Simulation summary

Q: What does HSE06 hybrid DFT give for the lanthanum manganese oxide LaMnO3 (Imma, no. 74)?
A: The maximum atom-resolved spin moment is 3.890 Bohr magnetons.
Experimentally, LaMnO3 (orthorhombic, Pnma) has an ordered moment of 3.7 μB (for Mn, 4.2 K).

Q: What does LDA+U give for the rubidium iron fluoride RbFeF6 (R-3m, no. 166) (spins 120° spiral)?
A: The maximum atom-resolved spin moment is 2.495 Bohr magnetons and the energy relative to the FM-initialized state is -1.024 meV per Fe atom.

Task: estimate the EV93 result for the gadolinium titanium oxide Gd2Ti2O7 (C2/m, no. 12).
Answer: maximum atom-resolved spin moment 6.749 Bohr magnetons
As measured, Gd2Ti2O7 (Fd-3m) has an ordered moment of 6.7 μB (for Gd, give or take 0.1, the largest, on the ordered three quarters of sites, at 0.03 K, by neutron diffraction, on a powder).

Q: What does HSEsol give for BaRhSO6 (P312)?
A: The maximum atom-resolved spin moment is 0.478 Bohr magnetons.

Q: What does r2SCAN meta-GGA give for the barium manganese tungsten oxide Ba2MnWO6 (I4/mmm, no. 139) (remark: not the ground state)?
A: The maximum atom-resolved spin moment is 4.467 Bohr magnetons.
Experimentally, Ba2MnWO6 (Fm-3m) has an ordered moment of 4.5 μB (for Mn, give or take 0.1, at 2 K, by neutron diffraction, on a powder).

Q: What does sX-LDA give for the calcium scandium iron sulfide CaSc2FeS6 (R-3, no. 148)?
A: The maximum atom-resolved spin moment is 4.248 Bohr magnetons.

Q: What does HSE06 hybrid DFT give for HoBi2O4Cl (P4/mmm)?
A: The maximum atom-resolved spin moment is 3.961 Bohr magnetons.

Task: estimate the r2SCAN meta-GGA result for Sr2NiTeO6 (Immm, no. 71) (spins up-up-down).
Answer: maximum atom-resolved spin moment 1.680 Bohr magnetons and energy measured from the state obtained with initially parallel spins -42.39 meV per Ni atom

Q: What does MGGAC give for AcFeO6Br (P312) (on the lattice of AcFeO6I) (remark: doubtful)?
A: The maximum atom-resolved spin moment is 1.790 Bohr magnetons.

Task: estimate the HSE06 hybrid DFT result for Mn3AsCl2Br (Pm, no. 6) (-1.5% biaxial strain in the (010) plane, other dimensions held).
Answer: maximum atom-resolved spin moment 4.542 Bohr magnetons

Q: What does HSEsol give for the barium iron lead sulfide Ba2FePbS6 (P4/mmm, no. 123)?
A: The maximum atom-resolved spin moment is 3.547 Bohr magnetons.

Q: What does r2SCAN meta-GGA give for the francium copper chloride Fr2CuCl5 (P4/mmm, no. 123) (-1.5% biaxial strain in the (001) plane) (remark: doubtful: the k-mesh, or the interpolation on it, may be too coarse)?
A: The maximum atom-resolved spin moment is 0.490 Bohr magnetons.

Task: estimate the HSE06 hybrid DFT result for FeSbO4 (I41/a, no. 88) (at 6 GPa).
Answer: maximum atom-resolved spin moment 4.102 Bohr magnetons

Q: What does HLE17 give for Fe2BiNbO6 (R3)?
A: The maximum atom-resolved spin moment is 3.633 Bohr magnetons.

Task: estimate the HSE06 hybrid DFT result for SrCaIrGaO6 (Cm).
Answer: maximum atom-resolved spin moment 1.231 Bohr magnetons

Q: What does DFT (PBEsol) give for the sodium holmium oxide NaHoO2 (R-3m, no. 166)?
A: The maximum atom-resolved spin moment is 3.848 Bohr magnetons.

Q: What does DFT (PBEsol) give for Na2AuCoO4 (Pm)?
A: The maximum atom-resolved spin moment is 1.493 Bohr magnetons.

Q: What does HSE06 hybrid DFT give for Ca2CuAgNiO2S2 (I-4m2, no. 119) (remark: doubtful: the run may have ended in a false, metastable or unconverged electronic or spin state)?
A: The maximum atom-resolved spin moment is 0.002 Bohr magnetons.

Q: What does DFT (PBEsol) give for the lanthanum vanadium oxide La3V2O7 (I4/mmm, no. 139) (remark: not the ground state; doubtful: differences from other cells or methods may come from unequal k-meshes, smearings or other settings)?
A: The maximum atom-resolved spin moment is 0.781 Bohr magnetons.

Task: estimate the HSE06 hybrid DFT result for CaSc2FeO6 (R-3).
Answer: maximum atom-resolved spin moment 2.042 Bohr magnetons

Q: What does rVV10 give for NdOAt (P4/nmm, no. 129)?
A: The maximum atom-resolved spin moment is 2.885 Bohr magnetons.

Q: What does PBEsol+U give for Nd2CuO4 (I4/mmm)?
A: The maximum atom-resolved spin moment is 2.781 Bohr magnetons.
As measured, it has an ordered moment of 1.3 μB (for Nd, 0.4 K, neutron diffraction).

Task: estimate the MGGAC result for the cesium scandium manganese iodide CsScMnI6 (P312, no. 149) (+1.5% biaxial strain in the (0001) plane).
Answer: maximum atom-resolved spin moment 4.529 Bohr magnetons

Task: estimate the DFT (PBEsol) result for the plutonium palladium silicide PuPd2Si2 (I4/mmm, no. 139) (remark: doubtful: the result may have an error that comes from the set-up or the analysis).
Answer: maximum atom-resolved spin moment 4.846 Bohr magnetons

Task: estimate the PBEsol+SOC result for the copper vanadium oxide CuV2O6 (P-1, no. 2) (+2% uniaxial strain along [001]).
Answer: maximum atom-resolved spin moment 0.564 Bohr magnetons and max. abs. orbital moment on a single atom 0.046 Bohr magnetons
Experimentally, unstrained CuV2O6 (triclinic, P-1) has an ordered moment of 0.72 μB (for Cu, 0 K, powder neutron diffraction with NMR extrapolation).

Q: What does r2SCAN+rVV10 give for the manganese selenide MnSe (P-3m1, no. 164) (+2% biaxial strain in the (0001) plane)?
A: The maximum atom-resolved spin moment is 4.323 Bohr magnetons, the median photon energy hν for optical transitions is 5.211 eV, the E_strained − E_unstrained is 6.401 meV atom⁻¹ and the average in-plane stress (tensile positive) is 1.875 GPa.

Task: estimate the r2SCAN meta-GGA result for MgV2S4 (Fd-3m) (spins up-up-down-down).
Answer: maximum atom-resolved spin moment 1.813 Bohr magnetons and ΔE vs. the state converged from a ferromagnetic initial guess -8.682 meV per V atom

Task: estimate the r2SCAN meta-GGA result for the rubidium cobalt fluoride Rb2CoF4 (I4/mmm, no. 139) (spins alternating (001) planes).
Answer: maximum atom-resolved spin moment 2.749 Bohr magnetons

Task: estimate the DFT (PBEsol) result for the lanthanum iron aluminum oxide La2FeAlO6 (C2/m, no. 12) (+1% biaxial strain in the (001) plane).
Answer: maximum atom-resolved spin moment 3.959 Bohr magnetons, E_strained − E_unstrained 2.290 meV atom⁻¹ and average in-plane stress (tensile positive) 3.361 GPa

Q: What does PBEsol+U give for the strontium copper fluoride Sr2CuF6 (Cmce, no. 64) (+1% uniaxial strain along [100])?
A: The maximum atom-resolved spin moment is 0.741 Bohr magnetons.

Task: estimate the r2SCAN meta-GGA result for the iridium fluoride IrF4 (Fdd2, no. 43) (+0.5% biaxial strain in the (100) plane).
Answer: maximum atom-resolved spin moment 0.697 Bohr magnetons, E_strained − E_unstrained -0.076 meV atom⁻¹ and average in-plane stress (tensile positive) 0.255 GPa

Q: What does r2SCAN meta-GGA give for Cs2VI5Br (I4mm)?
A: The maximum atom-resolved spin moment is 1.230 Bohr magnetons.